trigonal KTlAu2Te2 (potassium thallium gold telluride) (space group P-3m1), (11-20) slab, 9.3 Å thick layer by HSE => calculated min. direct gap 2.140 eV
monoclinic Al4InAs3Sb2 (space group C2), (100) slab, 4.7 Å thick layer by GGA-PBEsol (remark: doubtful: the gap is so narrow that the bands may be crossed or inverted) => calculated min. direct gap 0.199 eV
trigonal MgBeZnTe3 (magnesium beryllium zinc telluride) (space group P3m1) by MS0 => calculated min. direct gap 2.248 eV
monoclinic Ge2SSe (space group P21/c), nanosheet, 2-layer by r2SCAN+rVV10 => calculated min. direct gap 1.520 eV [measured: bulk Ge2SSe (alloy, Pnma): smallest direct gap = 1.38 eV (polarised absorption and photoreflectance)]
monoclinic Nb2O2F3 (space group C2/c), (001) slab, 10.7 Å thick layer by SOGGA => calculated min. direct gap 0.501 eV
rhombohedral AuCa2O2Br (space group R-3m), (11-20) slab, 5.7 Å thick layer by HSE => calculated min. direct gap 3.361 eV
half-Heusler CoNbGe, (110) slab, 18.0 Å thick layer by GGA-PBEsol (remark: doubtful: the gap is so narrow that the bands may be crossed or inverted) => calculated min. direct gap 0.050 eV
monoclinic CaTl2I4 (calcium thallium iodide) (space group C2/m) by optB88-vdW => calculated min. direct gap 2.718 eV
monoclinic BiSn2SbSe5 (space group Cm), (010) slab, 8.8 Å thick layer by GGA-PBEsol (remark: doubtful: the gap is so narrow that the bands may be crossed or inverted) => calculated min. direct gap 0.130 eV
NaGaO2 (space group Pna21), (010) surface, 7.2 Å film by HSE03 => calculated min. direct gap 3.805 eV
monoclinic InRhF6 (indium rhodium fluoride) (space group C2/m), nanosheet, 2-layer by r2SCAN-L => calculated min. direct gap 1.931 eV
Rb2Pd3S4 (space group Fddd) by HSE => calculated min. direct gap 2.417 eV
orthorhombic Sn2Ge3SeTe4 (space group Imm2) by HSE => calculated min. direct gap 0.456 eV
tetragonal Ag2MgSiS4 (space group I-42m), (100) slab, 5.5 Å thick layer by HSEsol => calculated min. direct gap 3.407 eV
tetragonal In3Ga2Sb5 (indium gallium antimonide) (space group I-4m2), (100) slab, 4.5 Å thick layer by HSE => calculated min. direct gap 1.317 eV
rhombohedral LaHCl2 (space group R3m), nanosheet, 1-layer slab by rev-vdW-DF2 => calculated min. direct gap 4.218 eV
TlCl (space group Fm-3m) by evGW0@r2SCAN => calculated min. direct gap 4.146 eV [measured: TlCl (Pm-3m): smallest direct gap = 3.42 eV]
monoclinic RbKBi2O4 (rubidium potassium bismuth oxide) (space group C2), (100) slab, 16.3 Å thick layer by r²SCAN => calculated min. direct gap 2.314 eV
orthorhombic GaZn2NO2 (space group Cmc21) by HSE => calculated min. direct gap 2.602 eV
MgNiO3 (space group R-3), (0001) surface, 18.0 Å film by HSE (remark: doubtful: the cell may not be fully relaxed) => calculated min. direct gap 2.714 eV
monoclinic BaAgBiS3 (barium silver bismuth sulfide) (space group P21/m), (100) slab, 8.2 Å thick layer by HSE => calculated min. direct gap 0.888 eV
monoclinic La5YAs6 (lanthanum yttrium arsenide) (space group C2/m), (010) slab, 12.8 Å thick layer by HSE => calculated min. direct gap 0.539 eV
rhombohedral YI3 (yttrium iodide) (space group R-3), nanosheet, 1-layer slab by SCAN+rVV10 => calculated min. direct gap 3.455 eV
tetragonal In2AlN3 (indium aluminum nitride) (space group I-4m2) by r²SCAN => calculated min. direct gap 0.866 eV
MgB2F8 (space group C2/m), sheet, 1 layer by rVV10 => calculated min. direct gap 8.097 eV
tetragonal Cs2GeI4 (space group I4/mmm) by HSE => calculated min. direct gap 1.479 eV
orthorhombic Al2Se3 (aluminum selenide) (space group Imm2) by GGA-PBEsol => calculated min. direct gap 1.386 eV [measured: Al2Se3 (wurtzite, P63mc): band gap = 3.1 eV (298 K)]
monoclinic Ga4Se3S (space group C2/m), nanosheet, 3-layer by HISS+SOC => calculated min. direct gap 2.571 eV
wolframite-type NbScO4, (110) slab, 3.7 Å thick layer by HSE12s => calculated min. direct gap 5.229 eV [measured: bulk NbScO4 (monoclinic wolframite-type, P2/c): band gap = 4.8 eV (powder, UV-vis diffuse reflectance)]
rhombohedral LiAuH2 (lithium gold hydride) (space group R-3m), (11-20) slab, 11.0 Å thick layer by HSE12 (remark: doubtful: the k-points may have missed a band edge, or a crossing of bands) => calculated min. direct gap 2.183 eV
monoclinic Mg2ZnN2 (magnesium zinc nitride) (space group C2/m), (100) slab, 13.9 Å thick layer by HSE => calculated min. direct gap 1.587 eV
HgZnS2 (space group Pmn21), (100) surface, 9.8 Å film by MS1 => calculated min. direct gap 1.556 eV